First-principles data

[PBEsol] (100)-oriented Co2PtNi surface (I4/mmm), 3.6-Å-thick slab: net moment = 1.3 μB per atom
[PBEsol] Ba3ScBi2O9 (P-3m1), neutral Sc_Ba (site 2 of 2), 30 atoms/cell: density of states within about 0.4 eV of the Fermi level = 0.061 states/eV per atom
[PET-OMat-S (machine-learned potential)] IrRhCo2 (I-4m2): elastic constant C44 = 166.0 GPa, Poisson's ratio (Hill average) = 0.150, longitudinal speed of sound in a polycrystal = 4.746 km/s, transverse speed of sound in a polycrystal = 3.047 km/s, elastic Debye temperature = 429.3 K
[PET-OMat-S (machine-learned potential)] Mg7TiH16 (Fm-3m), neutral Ti_Mg (site 2 of 2), 24-atom supercell, referenced to the pure elements: defect formation energy = -1.0 eV
[mBEEF] (10-11)-oriented La2PtAl6Si4 surface (R-3m), 10.8-Å-thick slab: computed band gap = 0.0 eV
[PBEsol] Ni8Cu2Au (C2/m): density = 10.73 g/cm³, mean distance to the nearest neighbour = 2.440 Å, lattice constant a = 7.923 Å, lattice constant b = 3.537 Å, lattice constant c = 9.076 Å, β of the conventional cell = 105.0 °
[HSE12s] (010)-oriented MgTi5N6 surface (C2/m), 4.5-Å-thick slab: computed band gap = 0.0 eV
[LAK] 1T-vanadium dibromide, free-standing 2D crystal, thickness of 2 layers (remark: not the ground state): electron affinity = 2.8 eV
[SevenNet-0 (machine-learned potential)] (101)-oriented CuAl5 surface (P4/mmm), 13.6-Å-thick slab: surface energy = 0.7 J/m²
[BLYP] Ba2BiNbO6 (C2/m), Sb_Bi, 1/4 substitution (remark: doubtful: it includes the strain energy of another functional's geometry): substitution energy = -0.1 eV
[HSE06] (100)-oriented Ag2CdSiS4 surface (I-42m), 8.3-Å-thick slab: computed smallest direct gap = 1.180 eV [experiment: bulk Ag2CdSiS4 (Pmn21): band gap = 2.56 eV (powder, diffuse reflectance)]
[r2SCAN] (110)-oriented CrTiZrN3 surface (I4mm), 4.3-Å-thick slab: work function = 2.7 eV
[WC] (110)-oriented Mg3PtAu2 surface (P4/mmm), 9.0-Å-thick slab (remark: doubtful: it includes the strain energy of another functional's geometry): surface energy = 1.3 J/m²
[HISS] NiCu2Al (P4/mmm), In substituting for Al, 1 in 8: density of states within about 0.4 eV of the Fermi level = 0.307 states/eV per atom
[PBEsol] Ta3TiC3Si (Cm): bulk modulus = 168 GPa
[PBEsol] (110)-oriented RuCoCu2 surface (P4/mmm), 5.3-Å-thick slab: net moment = 0.5 μB per atom
[r2SCAN] Sr5Mg (R32): density of states within about 0.4 eV of the Fermi level = 1.239 states/eV per atom
[optB86b-vdW] AsP (P2_1/m), free-standing 2D crystal, thickness of 2 layers: electron affinity = 4.5 eV
[SevenNet-0 (machine-learned potential)] In2MnZr2S6 (C2/m) (remark: not the ground state): lowest optical phonon at the zone centre (negative if imaginary) = -29.05 cm⁻¹
[PET-OMAD-S (machine-learned potential)] (110)-oriented NaAgC2 surface (P4/mmm), 10.5-Å-thick slab: surface energy = 0.2 J/m²
[HSE06] (100)-oriented CaGa2SiN4 surface (I-42m), 7.4-Å-thick slab: surface energy = 2.4 J/m²
[PET-OMat-S (machine-learned potential)] Zr2CoNi3Ge3 (Amm2): shear modulus (Hill average) = 55.50 GPa, Young's modulus (Hill average) = 149.0 GPa, highest zone-centre vibration of the computed cell = 274.6 cm⁻¹, Poisson's ratio (Hill average) = 0.342, longitudinal speed of sound in a polycrystal = 5.341 km/s, transverse speed of sound in a polycrystal = 2.615 km/s
[r2SCAN] Co4Fe4Pd3PtNi4 (C2/m): volume = 12 Å³ per atom
[r2SCAN] HgHfTiAg (Cmm2): elastic Debye temperature = 240.8 K